DFT results

MgZn3O4 (P21/m), F substituting for O (next to 3 Mg and 3 Zn), 1 in 16
functional: DFT-PBEsol
calculated width of the largest electronic gap close to E_F: 1.223 eV
calculated HOMO-LUMO gap: 0.000 eV
expt.: MgZn3O4 (alloy, P63mc): band gap 3.83 eV (film, optical absorption)

Ge3 Si1 Ti1 W1 (C2, no. 5)
functional: PET-OMat-S (machine-learned potential)
V/N: 15 Å³ per atom

Ag1 Al6 (R-3m, no. 166), neutral Al monovacancy (site 3 of 3), 28-atom supercell, Ag-rich conditions
functional: DFT-PBEsol
remark: doubtful
formation energy: 0.9 eV

Ge1 Sc5 Se5 (C2/m, no. 12), (100) surface, t_film = 17.1 Å
functional: DFT-r2SCAN
surface energy σ: 1.3 J/m²